DFT results

Formula & Space group & System & measured & Functional & Volume [Å³ per atom] \\
\hline
PdSn4 & Ccce & +2% uniaxial strain along [100] & unstrained PdSn4 (Ccce): volume = 23.55 Å³/atom (diffraction) & PBEsol & 23.7 \\
HfNb$_{2}$WC$_{3}$ & R3m & - & - & PET-OMat-S (machine-learned potential) & 12.7 \\
TiRu3Al5 & Imm2 & - & - & PET-OMat-S (machine-learned potential) & 17.0 \\
SnBr$_{2}$ & P-3m1 & - & - & r²SCAN+rVV10 & 33.8 \\
In$_{2}$GaPAs$_{2}$ & Pm & - & - & r²SCAN & 25.6 \\
C$_{8}$H$_{7}$Cl$_{4}$N$_{2}$O$_{2}$ & P2$_{1}$/m & pressurized to 1.5 GPa & C8H7Cl4N2O2 (P21/m) at ambient pressure: volume = 11.99 Å³/atom (100 K, diffraction) & HSE06+D3(BJ) & 10.9 \\
D022 TaPd$_{3}$ & I4/mmm & biaxially strained by +0.5% in the (110) plane & unstrained TaPd3 (I4/mmm): volume = 15.01 Å³/atom (diffraction) & SevenNet-l3i5 (machine-learned potential) & 15.7 \\
Nb2Re2S5Te3 & P3m1 & - & - & r²SCAN+D3(BJ) & 20.7 \\